DFT-r2SCAN gives Cs3SrCu2(SCN)7 in I-42m a rate of change of the band gap with pressure of 73.8 meV/GPa, a computed band gap volume deformation potential of -1.44 eV, a computed dE_g^dir/d ln V of -1.36 eV and a modulus of hydrostatic compression of 19.5 GPa.
r2SCAN+rVV10 gives C3H5N9O3 in P21 a rate of change of the band gap with pressure of -67.1 meV/GPa, a computed band gap volume deformation potential of 1.37 eV, a computed dE_g^dir/d ln V of 1.61 eV and a modulus of hydrostatic compression of 20.4 GPa.
r2SCAN+rVV10 gives C12H8Ag2FeN8 in C2/c a rate of change of the band gap with pressure of 8.2 meV/GPa, a computed band gap volume deformation potential of -0.23 eV, a computed dE_g^dir/d ln V of 0.27 eV and a modulus of hydrostatic compression of 28.3 GPa.
r2SCAN+U predicts that VOF2 in P1 has a rate of change of the band gap with pressure of -44.2 meV/GPa, a computed band gap volume deformation potential of 1.04 eV, a computed dE_g^dir/d ln V of 0.77 eV, a slope of ln(magnetic moment) vs. ln(volume) of 0.01 and a modulus of hydrostatic compression of 23.5 GPa.
r2SCAN+U+rVV10 predicts that K3Fe2Cl9 in P-3m1 has a rate of change of the band gap with pressure of -7.4 meV/GPa, a computed band gap volume deformation potential of 0.19 eV, a computed dE_g^dir/d ln V of 0.65 eV, a slope of ln(magnetic moment) vs. ln(volume) of 0.06 and a modulus of hydrostatic compression of 26.4 GPa.
r2SCAN+U predicts that TiNbO4 in I41md has a rate of change of the band gap with pressure of -21.3 meV/GPa, a computed band gap volume deformation potential of 4.46 eV, a computed dE_g^dir/d ln V of 4.40 eV, a slope of ln(magnetic moment) vs. ln(volume) of 0.50 and a modulus of hydrostatic compression of 209 GPa.
In the lab, MgTiO3 (R-3) shows a bulk modulus of 161 GPa (single crystal, high-pressure single-crystal X-ray diffraction). DFT-r2SCAN predicts that geikielite (MgTiO3) has a rate of change of the band gap with pressure of 10.4 meV/GPa, a computed band gap volume deformation potential of -1.83 eV, a computed dE_g^dir/d ln V of -1.93 eV and a modulus of hydrostatic compression of 177 GPa.
DFT-r2SCAN predicts that CsPO3 in Pnma has a rate of change of the band gap with pressure of 184 meV/GPa, a computed band gap volume deformation potential of -3.80 eV, a computed dE_g^dir/d ln V of -4.04 eV and a modulus of hydrostatic compression of 20.6 GPa.
DFT-r2SCAN gives Ga2SeS2 in Cc a rate of change of the band gap with pressure of 52.1 meV/GPa, a computed band gap volume deformation potential of -1.76 eV, a computed dE_g^dir/d ln V of -1.76 eV and a modulus of hydrostatic compression of 33.7 GPa.
r2SCAN+rVV10 predicts that C16H8Ag2F6N2O4 in C2/c has a rate of change of the band gap with pressure of -136 meV/GPa, a computed band gap volume deformation potential of 2.29 eV, a computed dE_g^dir/d ln V of 2.29 eV and a modulus of hydrostatic compression of 16.9 GPa.
r2SCAN+rVV10 gives K2CuP3S9 in P21/c a rate of change of the band gap with pressure of -84.6 meV/GPa, a computed band gap volume deformation potential of 1.49 eV, a computed dE_g^dir/d ln V of 1.48 eV and a modulus of hydrostatic compression of 17.7 GPa.
DFT-r2SCAN predicts that Na2Bi5AuO11 in P4/mbm has a rate of change of the band gap with pressure of 10.2 meV/GPa, a computed band gap volume deformation potential of -0.83 eV, a computed dE_g^dir/d ln V of -2.91 eV and a modulus of hydrostatic compression of 81.6 GPa.
DFT-r2SCAN predicts that Ba4RhO6 in R-3c has a rate of change of the band gap with pressure of -10.7 meV/GPa, a computed band gap volume deformation potential of 0.91 eV, a computed dE_g^dir/d ln V of 0.77 eV, a slope of ln(magnetic moment) vs. ln(volume) of 0.32 and a modulus of hydrostatic compression of 85.3 GPa.
r2SCAN+rVV10 predicts that C16H16N6O8 in C2 has a rate of change of the band gap with pressure of -72.9 meV/GPa, a computed band gap volume deformation potential of 1.16 eV, a computed dE_g^dir/d ln V of 1.18 eV and a modulus of hydrostatic compression of 16.0 GPa.
DFT-r2SCAN predicts that SrAlF5 in P21/c has a rate of change of the band gap with pressure of 88.8 meV/GPa, a computed band gap volume deformation potential of -6.27 eV, a computed dE_g^dir/d ln V of -6.30 eV and a modulus of hydrostatic compression of 70.6 GPa.
DFT-r2SCAN predicts that RhAsS in P213 has a rate of change of the band gap with pressure of 20.5 meV/GPa, a computed band gap volume deformation potential of -3.19 eV, a computed dE_g^dir/d ln V of -1.90 eV and a modulus of hydrostatic compression of 155 GPa.
DFT-r2SCAN predicts that TlAlF4 in I4/mcm has a rate of change of the band gap with pressure of -6.4 meV/GPa, a computed band gap volume deformation potential of 0.36 eV, a computed dE_g^dir/d ln V of 0.36 eV and a modulus of hydrostatic compression of 56.3 GPa.
DFT-r2SCAN gives SrSnTeO6 in P-31c a rate of change of the band gap with pressure of 45.9 meV/GPa, a computed band gap volume deformation potential of -4.03 eV, a computed dE_g^dir/d ln V of -4.19 eV and a modulus of hydrostatic compression of 87.9 GPa.
r2SCAN+rVV10 gives Ba4As2Te in I41/amd a rate of change of the band gap with pressure of -54.9 meV/GPa, a computed band gap volume deformation potential of 1.14 eV, a computed dE_g^dir/d ln V of 1.14 eV and a modulus of hydrostatic compression of 20.8 GPa.
r2SCAN+U gives V3O7 in C2/c a rate of change of the band gap with pressure of -15.9 meV/GPa, a computed band gap volume deformation potential of 1.17 eV, a computed dE_g^dir/d ln V of 1.01 eV, a slope of ln(magnetic moment) vs. ln(volume) of 0.16 and a modulus of hydrostatic compression of 73.5 GPa.
DFT-r2SCAN gives SrP2O6 in P21/c a rate of change of the band gap with pressure of 77.3 meV/GPa, a computed band gap volume deformation potential of -3.99 eV, a computed dE_g^dir/d ln V of -3.99 eV and a modulus of hydrostatic compression of 51.7 GPa.
r2SCAN+rVV10 gives C5H3CuIN3S in P21/c a rate of change of the band gap with pressure of -32.0 meV/GPa, a computed band gap volume deformation potential of 0.34 eV, a computed dE_g^dir/d ln V of 0.15 eV and a modulus of hydrostatic compression of 10.5 GPa.
DFT-r2SCAN gives BaCaTaN3 in Cmcm a rate of change of the band gap with pressure of 6.6 meV/GPa, a computed band gap volume deformation potential of -0.76 eV, a computed dE_g^dir/d ln V of 0.66 eV and a modulus of hydrostatic compression of 114 GPa.
DFT-r2SCAN gives CdIn2GeN4 in I-42m a rate of change of the band gap with pressure of 25.2 meV/GPa, a computed band gap volume deformation potential of -3.78 eV, a computed dE_g^dir/d ln V of -3.78 eV and a modulus of hydrostatic compression of 150 GPa.
Measurements on CrO(OH) (Pmn21) find a bulk modulus of 191 GPa (300 K, synchrotron X-ray diffraction to 6.2 GPa). r2SCAN+U predicts that CrO(OH) in Pmn21 has a rate of change of the band gap with pressure of 10.8 meV/GPa, a computed band gap volume deformation potential of -1.96 eV, a computed dE_g^dir/d ln V of -2.12 eV, a slope of ln(magnetic moment) vs. ln(volume) of 0.17 and a modulus of hydrostatic compression of 181 GPa.
r2SCAN+rVV10 gives C17H11NO in P-1 a rate of change of the band gap with pressure of -119 meV/GPa, a computed band gap volume deformation potential of 1.47 eV, a computed dE_g^dir/d ln V of 1.43 eV and a modulus of hydrostatic compression of 12.3 GPa.
r2SCAN+U predicts that KNiAsO4 in R-3 has a rate of change of the band gap with pressure of 31.5 meV/GPa, a computed band gap volume deformation potential of -2.17 eV, a computed dE_g^dir/d ln V of -2.15 eV, a slope of ln(magnetic moment) vs. ln(volume) of 0.00 and a modulus of hydrostatic compression of 68.8 GPa.
DFT-r2SCAN gives BaSrInSbO6 in F-43m a rate of change of the band gap with pressure of 79.7 meV/GPa, a computed band gap volume deformation potential of -12.2 eV, a computed dE_g^dir/d ln V of -12.2 eV and a modulus of hydrostatic compression of 153 GPa.
r2SCAN+rVV10 gives KNdS2 in R-3m (remark: 4f levels left out) a rate of change of the band gap with pressure of -44.1 meV/GPa, a computed band gap volume deformation potential of 1.97 eV, a computed dE_g^dir/d ln V of 2.12 eV and a modulus of hydrostatic compression of 44.7 GPa.
r2SCAN+rVV10 predicts that C8H8B2F4 in P21/c has a rate of change of the band gap with pressure of -49.5 meV/GPa, a computed band gap volume deformation potential of 0.67 eV, a computed dE_g^dir/d ln V of 0.67 eV and a modulus of hydrostatic compression of 13.5 GPa.
DFT-r2SCAN gives Li2ZnGeSe4 in Pc a rate of change of the band gap with pressure of -2.4 meV/GPa, a computed band gap volume deformation potential of 0.09 eV, a computed dE_g^dir/d ln V of -2.08 eV and a modulus of hydrostatic compression of 37.3 GPa.
DFT-r2SCAN predicts that RbCuO in I4/mmm has a rate of change of the band gap with pressure of 46.3 meV/GPa, a computed band gap volume deformation potential of -1.43 eV, a computed dE_g^dir/d ln V of -1.50 eV and a modulus of hydrostatic compression of 30.9 GPa.